Calculated properties

La4Ni3O8 [I4/mmm] | r2SCAN | density of states within about 0.4 eV of the Fermi energy: 0.165 states/eV per atom | highest spin moment of any atom: 0.717 μ_B
In6N2AsPSb2 [Cm] | HSE06 | density of states within about 0.4 eV of the Fermi energy: 0.132 states/eV per atom | enthalpy of mixing ΔH$_{mix}$ from the P3m1 end members In$_{3}$NAsSb and In$_{3}$NPSb: 0.488 meV per atom
ferric oxide [R-3c, #167] | PBEsol | density of states within about 0.4 eV of the Fermi energy: 0.743 states/eV per atom | spin polarization around the Fermi energy: -78.74 % | highest spin moment of any atom: 0.893 μ_B; vs expt.: ordered moment = 5 μB (α, corundum, for Fe, approximate, neutron diffraction)
BaSrNi$_{2}$O$_{6}$ [Fm-3m, #225] | HSE12s (remark: doubtful) | density of states within about 0.4 eV of the Fermi energy: 0.203 states/eV per atom | largest normal-mode wavenumber at the simulation cell's Brillouin-zone center: 483.0 cm^-1
Cu$_{2}$CdGeSeSTe$_{2}$ [Cm, #8] | LDA | density of states within about 0.4 eV of the Fermi energy: 0.148 states/eV per atom
TiNbB$_{4}$ [Pmma, #51], (2,2) superlattice | PBEsol | density of states within about 0.4 eV of the Fermi energy: 0.259 states/eV per atom
Ca$_{2}$CuAuGa [Cm, #8] | HSE06 | density of states within about 0.4 eV of the Fermi energy: 0.376 states/eV per atom | largest normal-mode wavenumber at the simulation cell's Brillouin-zone center: 202.0 cm^-1
NbWSi [Pnma, #62] | r2SCAN | density of states within about 0.4 eV of the Fermi energy: 0.576 states/eV per atom
Nb3V2Cr [P2/m] | HSE06 | density of states within about 0.4 eV of the Fermi energy: 0.874 states/eV per atom
tetragonal dichromium boride | rMS-RPBEl | density of states within about 0.4 eV of the Fermi energy: 0.766 states/eV per atom
NbZnPt$_{2}$ [P4/mmm, #123] | TM | density of states within about 0.4 eV of the Fermi energy: 0.866 states/eV per atom | enthalpy of mixing ΔH$_{mix}$ from the P4/mmm end members NbPt and ZnPt: 259.2 meV per atom
Hf$_{3}$MoGa$_{2}$ [P2/m, #10] | vdW-DF2 | density of states within about 0.4 eV of the Fermi energy: 0.435 states/eV per atom
Zr$_{4}$Mo$_{4}$Al$_{3}$Ga [Amm2, #38], (001) in-plane biaxial strain of +2.4%, no out-of-plane cell relaxation | r2SCAN | density of states within about 0.4 eV of the Fermi energy: 0.533 states/eV per atom | average in-plane normal stress (+ tensile, − compressive): 7.694 GPa
MgTaPt$_{2}$ [P4/mmm, #123] | HSEsol | density of states within about 0.4 eV of the Fermi energy: 0.288 states/eV per atom
Cu2Sb-type MnAlGe [P4/nmm] | r2SCAN | density of states within about 0.4 eV of the Fermi energy: 0.340 states/eV per atom | spin polarization around the Fermi energy: 32.95 % | highest spin moment of any atom: 2.583 μ_B; vs expt.: ordered moment = 1.4 μB (powder, for Mn, neutron diffraction)
SnPt2S2Te2Se2 [Cm] | rVV10 | density of states within about 0.4 eV of the Fermi energy: 0.278 states/eV per atom | polycrystalline shear modulus in the Voigt-Reuss-Hill approximation: 24.70 GPa | VRH-averaged elastic modulus E: 62.47 GPa | largest normal-mode wavenumber at the simulation cell's Brillouin-zone center: 264.9 cm^-1 | enthalpy of mixing ΔH$_{mix}$ from the C2/m end members SnPt$_{2}$S$_{2}$Se$_{4}$ and SnPt$_{2}$S$_{2}$Te$_{4}$: 8.228 meV per atom | Voigt-Reuss-Hill Poisson ratio ν$_{VRH}$: 0.265
La2Rh4NiPtB2 [I4/mmm] | HISS | density of states within about 0.4 eV of the Fermi energy: 0.120 states/eV per atom | largest normal-mode wavenumber at the simulation cell's Brillouin-zone center: 612.2 cm^-1 | enthalpy of mixing ΔH$_{mix}$ from the P4/mmm end members LaRh$_{2}$PtB and LaRh$_{2}$NiB: -2.232 meV per atom
Mg$_{4}$IrCu [I422, #97] | LAK | density of states within about 0.4 eV of the Fermi energy: 0.269 states/eV per atom
VFe$_{2}$Ni$_{9}$ [Immm, #71] | PBEsol | density of states within about 0.4 eV of the Fermi energy: 1.046 states/eV per atom | spin polarization around the Fermi energy: -28.28 % | polycrystalline shear modulus in the Voigt-Reuss-Hill approximation: 106.7 GPa | VRH-averaged elastic modulus E: 276.8 GPa | largest normal-mode wavenumber at the simulation cell's Brillouin-zone center: 282.9 cm^-1 | highest spin moment of any atom: 2.765 μ_B
Ir2AgAuSn8 [I4/mmm], +6.75% shear strain between [001] and [100] | HSE06 | density of states within about 0.4 eV of the Fermi energy: 0.355 states/eV per atom | strain energy per atom: 8.286 meV per atom | shear stress τ: 1.608 GPa
La6Zn4AlSn [I4/mmm] | HISS | density of states within about 0.4 eV of the Fermi energy: 0.660 states/eV per atom
HfZr$_{5}$N$_{6}$ [P4/mmm, #123] | PBEsol | density of states within about 0.4 eV of the Fermi energy: 0.316 states/eV per atom | polycrystalline shear modulus in the Voigt-Reuss-Hill approximation: 164.6 GPa | VRH-averaged elastic modulus E: 410.9 GPa | C11: 476.6 GPa | C12: 240.1 GPa | C13: 106.4 GPa
Sn$_{2}$Si [C2/m, #12] | TM | density of states within about 0.4 eV of the Fermi energy: 0.119 states/eV per atom
Sr2CaPt3Si6 [C2/m] | r2SCAN | density of states within about 0.4 eV of the Fermi energy: 0.283 states/eV per atom
cobalt digermanide [Cmce, #64], (001) in-plane biaxial strain of +1.5%, no out-of-plane cell relaxation | WC | density of states within about 0.4 eV of the Fermi energy: 0.490 states/eV per atom
copper molybdate-III, (010)-plane biaxial strain: -4.5% | PBEsol+SOC (remark: not the ground state) | density of states within about 0.4 eV of the Fermi energy: 0.378 states/eV per atom | highest spin moment of any atom: 0.219 μ_B | magnitude of the largest atomic orbital magnetic moment: 0.022 μ_B
NbV2Al3 [C2/m] | LDA | density of states within about 0.4 eV of the Fermi energy: 0.709 states/eV per atom
Ba$_{2}$Ni$_{2}$Pt [P-3m1, #164] | LDA | density of states within about 0.4 eV of the Fermi energy: 0.865 states/eV per atom | enthalpy of mixing ΔH$_{mix}$ from the P-3m1 end members Ba$_{2}$Ni$_{3}$ and Ba$_{2}$Pt$_{3}$: -78.56 meV per atom
MnIr$_{3}$ [P2/m, #10] | HSE06 | density of states within about 0.4 eV of the Fermi energy: 0.602 states/eV per atom | highest spin moment of any atom: 4.162 μ_B
Sc6Ni2PdZn3 [Cmmm] | r2SCAN | density of states within about 0.4 eV of the Fermi energy: 0.637 states/eV per atom | largest normal-mode wavenumber at the simulation cell's Brillouin-zone center: 255.4 cm^-1 | enthalpy of mixing ΔH$_{mix}$ from the P4/mmm end members Sc$_{2}$NiZn and Sc$_{2}$PdZn: 6.620 meV per atom
NiMo$_{3}$Se$_{8}$ [R-3, #148] | r2SCAN (remark: doubtful) | density of states within about 0.4 eV of the Fermi energy: 0.233 states/eV per atom | spin polarization around the Fermi energy: -74.27 % | highest spin moment of any atom: 1.796 μ_B
FePt$_{4}$Ni$_{4}$ [I4/mmm, #139] | HSE06 | density of states within about 0.4 eV of the Fermi energy: 0.354 states/eV per atom | spin polarization around the Fermi energy: -42.14 % | highest spin moment of any atom: 3.675 μ_B